{"formula": "CO₂", "sg": "P4₂/mnm, tetragonal", "xc": "MACE-MPA-0+D3(BJ) (machine-learned potential)", "remark": "doubtful: it relaxed to a cell whose proportions differ from the given one's by over 8%", "V/N [A^3/atom]": 17.1, "measured": "CO2 (Pa-3): volume 14.82 Å³/atom (150 K, diffraction)"}
{"formula": "MnIrCoSn", "sg": "F-43m, cubic", "case": "uniaxial [110] strain of -1%", "xc": "PBEsol+DMFT", "highest long-lived on-site d-electron moment in the paramagnetic (PM) phase [μ_B]": 3.701, "max. d-shell μ_inst [μ_B]": 3.833}
{"formula": "Co3CuAl3", "sg": "R3m", "case": "+3% uniaxial strain along [0001]", "xc": "PBEsol+DMFT", "highest long-lived on-site d-electron moment in the paramagnetic (PM) phase [μ_B]": 1.150, "max. d-shell μ_inst [μ_B]": 1.721, "quasiparticle mass enhancement 1/Z": 2.601}
{"formula": "TaNb₂Ni₂Al₇", "sg": "Cm, monoclinic", "xc": "vdW-DF3-opt1", "DOS within ~0.4 eV of E_F [states/eV per atom]": 0.607}